We ran r2SCAN on Li2BaMg2Si2 (R-3m) and found that its total magnetic moment per atom is 0.00 μB/atom.

When the gold uranium telluride AuUTe₂ (P3m1) is calculated with PBE, the total magnetic moment per atom is 0.74 μB/atom.

When CdFeF4 (I4/mcm) is calculated with r2SCAN+U, the calculated minimum direct band gap is 1.88 eV.

We ran PBE on CaPt₈Be₄ intermetallic (I4/mmm) and found that its density is 14.72 g/cc, its E_coh is 5.25 eV atom⁻¹ and its Fermi-level density of states is 0.48 per eV per atom.

We ran r2SCAN+U on MnCrO3 (Cc) and found that its total magnetic moment per atom is 0.00 μB/atom.

We ran r2SCAN+rVV10 on KCu4Se3 (P4/mmm) and found that its atomic volume is 19.0 A^3/atom.

When orthorhombic barium vanadium sulfide is calculated with HSE06+D3, the total magnetic moment per atom is 0.00 μB/atom.

When VCaHO₂ (P4/mmm) is calculated with r2SCAN, the density is 3.93 g/cc, the energy relative to the most stable decomposition products is -5 meV per atom and the E_coh is 5.21 eV atom⁻¹.

We ran r2SCAN+rVV10 on CaSb₂Br₂ (R3̄m) and found that its atomic volume is 34.2 A^3/atom.

We ran r2SCAN on the lanthanum nickel antimonide LaNi₂Sb₂ (I4/mmm) and found that its formation energy per atom is -0.70 eV atom⁻¹.

When LiAlSi2N4 (Cmc21) is calculated with PBE, the total magnetic moment per atom is 0.00 μB/atom.

When nickel chloride (P6₃mc) is calculated with r2SCAN+U, the atomic volume is 21.2 A^3/atom. In experiments on NiCl2 (R-3m), the volume is 20.31 Å³/atom (diffraction).

When cobalt(III) phosphate (P3₁21) is calculated with r2SCAN, the atomic volume is 13.5 A^3/atom.

When Rb2NaCrCl6 (Fm-3m) is calculated with r2SCAN+U, the maximum on-site magnetic moment is 2.74 μ_B, the saturation magnetization is 0.00 T and the FM stabilisation energy against the most favourable competing order is -1 meV per magnetic atom.

We ran r2SCANh on K₃Rh intermetallic (Fm3̄m) and found that its total magnetic moment per atom is 0.00 μB/atom.

We ran r2SCAN on ZrW2 (P63/mmc) (no spin) and found that its calculated VBM–CBM gap is 0.00 eV. Experiment gives ZrW2 (Fd-3m) a band gap of 0 eV (a metal, no gap).

When ZrPd₂Be intermetallic (Fm3̄m) is calculated with r2SCAN, the total magnetic moment per atom is 0.00 μB/atom.

We ran r2SCAN on Rb₄OCl₂ (I4/mmm) and found that its atomic volume is 34.4 A^3/atom.

We ran PBEsol+DMFT at 600 K with a fixed double counting, paramagnetic on the chromium platinum nitride Cr₃PtN (P4̄m2) (double counting: fixed, kelvin: 600) and found that its calculated paramagnetic-phase band gap from dynamical mean-field theory is 0.0 eV, its maximum persistent local moment μ_loc (one Cartesian component, paramagnetic DMFT) is 2.4 μ_B and its maximum root-mean-square z component of the instantaneous local moment in DMFT is 3.01 μ_B.

We ran PBE on TiGe2O6 (C2) and found that its density is 3.31 g/cc, its energy relative to the most stable decomposition products is 19 meV per atom and its E_coh is 5.56 eV atom⁻¹.

When TcMn2C (Pnma) is calculated with r2SCAN, the formation energy per atom is 0.01 eV atom⁻¹.

We ran r2SCAN on the uranium molybdenum boride UMoB₄ (Cmmm) and found that its atomic volume is 10.6 A^3/atom.

We ran r2SCAN+rVV10 on the thallium magnesium tin selenide Tl₂MgSnSe₄ (I4̄2m) and found that its atomic volume is 27.5 A^3/atom.

We ran r2SCAN on TiMnIr₂ intermetallic (Fm3̄m) and found that its formation energy per atom is -0.78 eV atom⁻¹.